Computed values

r²SCAN gives Ba8Ca3Nb5O24 in I4/mmm a calculated band gap of 0.0 eV.
an optimally tuned hybrid with spin-orbit coupling predicts that Ga₂ZnGeN₄ in Pmn2₁, #31 has a calculated band gap of 3.5 eV. As measured, Ga2ZnGeN4 (alloy, P63mc) has a band gap of 3.02 eV.
HSE gives Al₅Sc₃O₁₂ in Ia3̄d, #230 a calculated band gap of 5.8 eV.
r²SCANh gives Ga₅La₃SiO₁₄ in P3, #143 a calculated band gap of 5.4 eV.
HSE gives Na₂PtO₆H₆ in R3̄, #148 a calculated band gap of 4.4 eV.
HSE gives Gd3AlO6 in P-1 a calculated band gap of 4.8 eV.
HSE predicts that YCs₃F₆ in I4/mmm, #139 has a calculated band gap of 7.3 eV.
an optimally tuned hybrid with spin-orbit coupling predicts that HgMgTe₂ in R3m, #160 has a calculated band gap of 1.1 eV.
r²SCAN+rVV10 gives FeBrCl in P6₃mc, #186 a calculated band gap of 1.1 eV.
r²SCAN gives Ga₂Ca₃Ge₃O₁₂ in Ia3̄d, #230 a calculated band gap of 4.0 eV.
HSE predicts that Bi₃Te₂Se in P3̄m1, #164 has a calculated band gap of 0.0 eV.
DD-r²SCANH with spin-orbit coupling predicts that La2S3 in Pnma has a calculated band gap of 2.0 eV. When La2S3 (phase not stated) is measured, the band gap is 2.8 eV.
HSE gives Os₄CeB₄ in P4₂/n, #86 a calculated band gap of 0.0 eV.
HSE06+D3 predicts that LiZn2InS4 in I-42m has a calculated band gap of 3.4 eV.
r²SCAN+U predicts that V₂TiO₆ in P4₂/mnm, #136 has a calculated band gap of 0.8 eV.
r²SCAN gives Al₂AsP in P4̄m2, #115 a calculated band gap of 1.6 eV.
r²SCAN predicts that In₂CS in I4̄2d, #122 has a calculated band gap of 1.0 eV.
r²SCANh predicts that cubic Y₂O₃ has a calculated band gap of 5.5 eV. In the lab, it shows a band gap of 5.6 eV (cubic).
r²SCAN gives Hf₅BN₄ in Cmcm, #63 a calculated band gap of 0.0 eV.
G0W0 with spin-orbit coupling gives GaMgAgTe₃ in C222₁, #20 a calculated band gap of 1.8 eV.
HSE predicts that In₂AsP in P4̄m2, #115 has a calculated band gap of 0.8 eV.
HSE predicts that CeSiO4 in I41/amd has a calculated band gap of 3.2 eV.
HSE gives TlSe-type TlS a calculated band gap of 1.1 eV. Measurements on it find a band gap of 0.9 eV.
HSE predicts that AuK₂P in Cmcm, #63 has a calculated band gap of 1.5 eV.